SevenNet-0 (machine-learned potential) predicts that rhombohedral AlInO3 in R3c has a min. optical phonon freq. at Γ (imag. as negative) of 138.2 cm^-1.

rigid-ion Morse (force field) predicts that B-type scandium sesquioxide has a ΔE relative to R-3c of 127.9 meV/atom.

PET-OMat-S (machine-learned potential) predicts that tetragonal CuMo in P4/nmm (on the lattice of TiCu) has a min. optical phonon freq. at Γ (imag. as negative) of -107.2 cm^-1.

MACE-MPA-0 (machine-learned potential) gives monoclinic zirconium(IV) oxide (-1.6% biaxial strain in the (010) plane) a volume per atom of 12.1 Å3/atom. When unstrained ZrO2 (P21/c) is measured, the volume is 11.72 Å³/atom (diffraction).

GFN1-xTB (tight binding) predicts that trigonal Sn5SiGe6 in P3m1 has a volume per atom of 27.5 Å3/atom.

DFT-PBE gives hexagonal Co3Pd in P-6m2 a density of electronic states g(E) within roughly 0.2 eV on either side of the Fermi level of 1.030 states/eV per atom, a Fermi velocity averaged over the Fermi surface of 2.877 10⁵ m/s, a spin polarization P close to the Fermi level of -70.26 %, a maximum local spin moment of 1.798 μ_B, a directionally averaged bare plasma frequency of 5.828 eV and a Drude plasma frequency for light polarized in the basal plane of 6.069 eV.

DFT-r2SCAN gives a 2D sheet of Ga6TeS2Se3 (remark: doubtful) an IP of 6.00 eV.

GW (G₀W₀@PBE) predicts that trigonal MgCdSSe in P3m1 has a theoretical Eg^dir of 2.741 eV.